First-principles data

compound & space group & method & remark & volume per atom [A^3/atom] & experiment \\
\hline
tetragonal BaCuSeF & P4/nmm, No. 129 & rev-vdW-DF2 & - & 20.3 & - \\
tetragonal intermetallic ZrAu$_2$ & I4/mmm, No. 139 & rVV10 & - & 19.6 & - \\
orthorhombic CsSc(SeO$_3$)$_2$ & Pnma, No. 62 & revPBE & it relaxed far from the starting structure & 19.7 & volume = 17.12 Å³/atom (298 K, diffraction) \\
CaMgSi$_2$O$_6$ diopside & - & MS2 & - & 11.0 & volume = 10.98 Å³/atom (diffraction) \\
chalcopyrite ZnSnAs$_2$ & - & r2SCAN+D3 & - & 24.9 & volume = 25.04 Å³/atom (diffraction) \\
magnetite (Fe$_3$O$_4$) & Fd$\bar{3}$m, No. 227 & optB88-vdW & - & 10.4 & volume = 10.50 Å³/atom (diffraction) \\
B3 BeTe & - & DFT-PBEsol & - & 22.0 & - \\
Pb & Fm-3m & LAK & - & 35.2 & volume = 30.33 Å³/atom (diffraction) \\
orthorhombic Mo$_2$BC & Cmcm, No. 63 & vdW-DF3-opt2 & - & 10.3 & - \\
tetragonal La$_2$O$_2$Te & I4/mmm, No. 139 & revTPSS & - & 22.2 & volume = 22.13 Å³/atom (diffraction) \\
tetragonal nickel tantalum oxide NiTa$_2$O$_6$ & P4$_2$/mnm, No. 136 & r2SCAN+D3 & - & 11.2 & volume = 11.33 Å³/atom (diffraction) \\
monoclinic BaTe$_4$O$_9$ & C2/c, No. 15 & revPBE+D3 & - & 16.8 & volume = 16.88 Å³/atom (293 K, diffraction) \\